DFT results

Formula & Symmetry & Case & Functional & Remark & Result & measured \\
\hline
BaMgPO$_4$F & #15 & - & PBEsol0 & - & volume 13.0 Å³ per atom & - \\
FeS & #129 & ε_[100] = +1%, uniaxial & rVV10 & - & density of states within about 0.2 eV of the Fermi level 0.548 states/eV per atom; mean Fermi velocity 2.972 10⁵ m/s; energy relative to the unstrained cell 0.415 meV/atom; uniaxial stress, positive in tension 0.906 GPa & - \\
PtFe$_2$Ni & #166 & - & HSE03 & - & net magnetic moment 1.95 μB per atom & - \\
Sr$_3$SiO & #74 & - & PBEsol & - & volume 24.8 Å³ per atom & Sr3SiO (Pnma): volume 25.54 Å³/atom (diffraction) \\
SnSi$_2$ & #119 & pressurized to 4 GPa & HSE06 & - & calculated smallest direct gap 0.785 eV & - \\
Mg$_4$Ga$_2$AsPN$_8$ & #6 & - & r2SCAN & - & density 4.150 g/cm³; mean distance to the nearest neighbour 1.828 Å; lattice constant a 5.127 Å; lattice constant b 6.236 Å; lattice constant c 5.690 Å; β of the conventional cell 90.07 ° & - \\
double perovskite Sr$_2$AlTaO$_6$ & - & - & LDA & doubtful: it includes the strain energy of another functional's geometry & formation energy -3.72 eV per atom & - \\
CaSc2Pt3 & P4/mmm & - & HSE12s+SOC & - & density of states within about 0.2 eV of the Fermi level 0.485 states/eV per atom & - \\